DFT results

AgZnGa (P3m1, trigonal), Al(Ga), 1 out of 9 | PBEsol (remark: doubtful) | density of electronic states g(E) within roughly 0.4 eV on either side of the Fermi level: 0.339 states/eV per atom
Sn₄Ge₃ (P1, triclinic), neutral V(Ge) (site 6 of 6), supercell size: 28 atoms | r2SCAN | density of electronic states g(E) within roughly 0.4 eV on either side of the Fermi level: 0.267 states/eV per atom
L10 FePt | TM | density of electronic states g(E) within roughly 0.4 eV on either side of the Fermi level: 0.697 states/eV per atom | electron spin polarization in an energy window around E_F: -44.31 % | highest spin magnetic moment among all atomic sites: 3.011 μ_B; vs lab value: ordered moment = 2.8 μB (for Fe, by neutron diffraction, on a bulk sample)
Hf5AlSn2 (C2/c), neutral Al vacancy, 32-atom cell | r2SCAN | density of electronic states g(E) within roughly 0.4 eV on either side of the Fermi level: 0.868 states/eV per atom
ThSi2-type YSi₂ (I4₁/amd, tetragonal), Ag(Y), 1 out of 18 | PBEsol | density of electronic states g(E) within roughly 0.4 eV on either side of the Fermi level: 0.433 states/eV per atom
Ti₂Sn (P6₃/mmc, hexagonal), Mg(Ti) (11-fold site), 1 out of 24 | r2SCAN | density of electronic states g(E) within roughly 0.4 eV on either side of the Fermi level: 0.834 states/eV per atom
Ti6InBi (Amm2) | HISS | density of electronic states g(E) within roughly 0.4 eV on either side of the Fermi level: 0.820 states/eV per atom
HfZrSn (Pnma, orthorhombic) | r²SCAN+SOC | density of electronic states g(E) within roughly 0.4 eV on either side of the Fermi level: 0.748 states/eV per atom
ordered PtGe₀.₅Si₀.₅ (Pmc2₁, orthorhombic), neutral V(Pt) (site 3 of 4), supercell size: 32 atoms | LDA | density of electronic states g(E) within roughly 0.4 eV on either side of the Fermi level: 0.278 states/eV per atom
Ba2Pd4AuGe3 (P-4m2), neutral Pd-on-Ge antisite (4-fold site), 30-atom cell | HSE06 | density of electronic states g(E) within roughly 0.4 eV on either side of the Fermi level: 0.392 states/eV per atom
NbIr₂Cu (I4/mmm, tetragonal), Fe(Cu), doped with 12.5% iron | PBEsol | density of electronic states g(E) within roughly 0.4 eV on either side of the Fermi level: 0.645 states/eV per atom | electron spin polarization in an energy window around E_F: -3.29 % | total spin magnetic moment of the cell: 2.815 μ_B | highest spin magnetic moment among all atomic sites: 2.486 μ_B
TaMo₃Se₈ (Pm, monoclinic), As(Se) (site 7 of 8), doped with 12.5% arsenic | optB88-vdW (remark: doubtful: the average over energy may be far from the value at the Fermi level itself, and can even change the other way) | density of electronic states g(E) within roughly 0.4 eV on either side of the Fermi level: 0.468 states/eV per atom
Hf₃Ti₃C₂N₄ (P3m1, trigonal), Nb(Hf) (site 2 of 3), 1 out of 12 | r²SCAN+SOC | density of electronic states g(E) within roughly 0.4 eV on either side of the Fermi level: 0.304 states/eV per atom
Mg₂NbRh₄In (P4/mmm, tetragonal) | PBEsol | density of electronic states g(E) within roughly 0.4 eV on either side of the Fermi level: 0.331 states/eV per atom
ZrTiSn (P6̄2m, hexagonal) | PBEsol | density of electronic states g(E) within roughly 0.4 eV on either side of the Fermi level: 0.763 states/eV per atom
Pt₅Ni₃Si₈ (Pm, monoclinic) | r²SCAN+SOC | density of electronic states g(E) within roughly 0.4 eV on either side of the Fermi level: 0.256 states/eV per atom
Ba₂Au₃Si (Pmm2, orthorhombic), Zn(Au) (next to 2 Si), 1 out of 12 | PBEsol | density of electronic states g(E) within roughly 0.4 eV on either side of the Fermi level: 0.555 states/eV per atom
Si₂CGe (Cm, monoclinic), Ga(Si) (site 4 of 6), doped with 16.7% gallium | LAK | density of electronic states g(E) within roughly 0.4 eV on either side of the Fermi level: 0.121 states/eV per atom
TaNbC (Pmc21) | LAK | density of electronic states g(E) within roughly 0.4 eV on either side of the Fermi level: 0.246 states/eV per atom
CrPd₂Au (P4/mmm, tetragonal), Li(Au), 1 out of 8 | r2SCAN | density of electronic states g(E) within roughly 0.4 eV on either side of the Fermi level: 0.793 states/eV per atom | electron spin polarization in an energy window around E_F: 59.27 % | total spin magnetic moment of the cell: 29.43 μ_B | highest spin magnetic moment among all atomic sites: 3.674 μ_B
Hf₅TiN₆ (P2/m, monoclinic) | r2SCAN | density of electronic states g(E) within roughly 0.4 eV on either side of the Fermi level: 0.325 states/eV per atom
ZrTaSe2Te2 (P-3m1) | v2-sregTM | density of electronic states g(E) within roughly 0.4 eV on either side of the Fermi level: 0.409 states/eV per atom
hP16-WB₃ (P6₃/mmc, hexagonal), neutral V(B), supercell size: 48 atoms | HSE03 | density of electronic states g(E) within roughly 0.4 eV on either side of the Fermi level: 0.103 states/eV per atom
HfZr15S8 (P3m1) | PBEsol | density of electronic states g(E) within roughly 0.4 eV on either side of the Fermi level: 0.590 states/eV per atom
Pt₃Ni₇ (Pmm2, orthorhombic), Co(Ni) (site 3 of 7), 1 out of 28 | PBEsol | density of electronic states g(E) within roughly 0.4 eV on either side of the Fermi level: 1.479 states/eV per atom | electron spin polarization in an energy window around E_F: -48.54 % | total spin magnetic moment of the cell: 22.18 μ_B | highest spin magnetic moment among all atomic sites: 1.876 μ_B
Zr₁₃Re₂Te₁₂ (Cm, monoclinic), dopants on mutually distant sites | HSE06 | density of electronic states g(E) within roughly 0.4 eV on either side of the Fermi level: 0.433 states/eV per atom
Mg₄In₄Ga (Cm, monoclinic) | MS-PBEl | density of electronic states g(E) within roughly 0.4 eV on either side of the Fermi level: 0.401 states/eV per atom
Ta2MoSe4Te2 (P3m1), Sb substituting for Te (site 2 of 2), 1 in 8 | MS-PBEl (remark: doubtful: the cells may differ in a second way, such as a distortion that only some of them made, so their differences needn't come from the stated change) | density of electronic states g(E) within roughly 0.4 eV on either side of the Fermi level: 0.568 states/eV per atom
hexagonal ZrO, P(O), 1 out of 18 | r2SCAN | density of electronic states g(E) within roughly 0.4 eV on either side of the Fermi level: 0.099 states/eV per atom
Nb₅Si₃ (P6₃/mcm, hexagonal), Sb(Si), 1 out of 12 | HISS | density of electronic states g(E) within roughly 0.4 eV on either side of the Fermi level: 0.380 states/eV per atom
V₅Al₄ (I4/mmm, tetragonal), Nb(V) (next to 6 Al and 6 V), 1 out of 15 | HISS | density of electronic states g(E) within roughly 0.4 eV on either side of the Fermi level: 0.353 states/eV per atom
BaIr (P6₃/mmc, hexagonal) | BLYP | density of electronic states g(E) within roughly 0.4 eV on either side of the Fermi level: 1.124 states/eV per atom